Formula, Symmetry, System, experiment, Functional, Cell volume per atom [Å³/atom]
zincblende BAs, -, -1% uniaxial strain along [001], unstrained BAs (F-43m): volume 13.63 Å³/atom (diffraction), GGA-PBEsol, 13.6
cubic W-Rh compound W3Rh, "Fm-3m, No. 225", -, -, r2SCAN meta-GGA, 15.5
rhombohedral magnesium bismuth oxide MgBiO3, "R-3, No. 148", +1% biaxial strain in the (10-10) plane, -, HISS, 13.3
tetragonal Sc-Ir-Zn compound Sc4IrZn3, "P4/mmm, No. 123", -, -, r2SCAN+SOC, 17.9
BiSBr, P21/m, +1.6% biaxial strain in the (100) plane, unstrained BiSBr (Pnma): volume 26.00 Å³/atom (diffraction), MACE-MPA-0+D3(BJ) (machine-learned potential), 30.8
monoclinic V2Ti2CN3, "Pm, No. 6", -, -, PET-MAD-S 1.6 (machine-learned potential), 9.2
In3GaP3As, R3m, -, -, DFT-LDA, 24.2
trigonal Na6OTe2, "P-3m1, No. 164", -, -, SevenNet-l3i5+D3(BJ) (machine-learned potential), 22.3
monoclinic yttrium indium gallium nitride Y4InGaN6, "P2/m, No. 10", -, -, PET-OMat-S (machine-learned potential), 13.6
tetragonal K-Na-Cd-Bi compound KNaCd2Bi2, "P4mm, No. 99", -, -, GGA-PBEsol, 31.0
SiO2, P6322, +0.8% uniaxial strain along [0001], unstrained SiO2 (P3221): volume 12.56 Å³/atom (diffraction), non-SCC DFTB (tight binding), 14.8
tetragonal PbGeTe4, "I422, No. 97", +0.5% biaxial strain in the (001) plane, -, DFT-LDA, 29.5